PBE gives CrS2 (space group P2/c) a site magnetic moment (max.) of 1.80 μ_B, a magnetization of 0.00 T and a FM stabilisation energy against the most favourable competing order of -73 meV per magnetic atom.
r2SCAN gives Mn4FeSb4As (space group C2/c) a site magnetic moment (max.) of 3.76 μ_B, a magnetization of 0.99 T, a magnitude of the spin polarization at the Fermi level of 12 % and a FM stabilisation energy against the most favourable competing order of 52 meV per magnetic atom.
r2SCAN gives Sr<sub>4</sub>MnFeN<sub>4</sub> (space group Cm, No. 8) a site magnetic moment (max.) of 2.58 μ_B and a magnetization of 0.00 T.
PBE gives Cu<sub>2</sub>WO<sub>4</sub> (space group Fd-3m, No. 227) a computed E<sub>gap</sub> of 2.90 eV. Experimentally, Cu2WO4 (P1) has a band gap of 1.97 eV (powder, diffuse reflectance).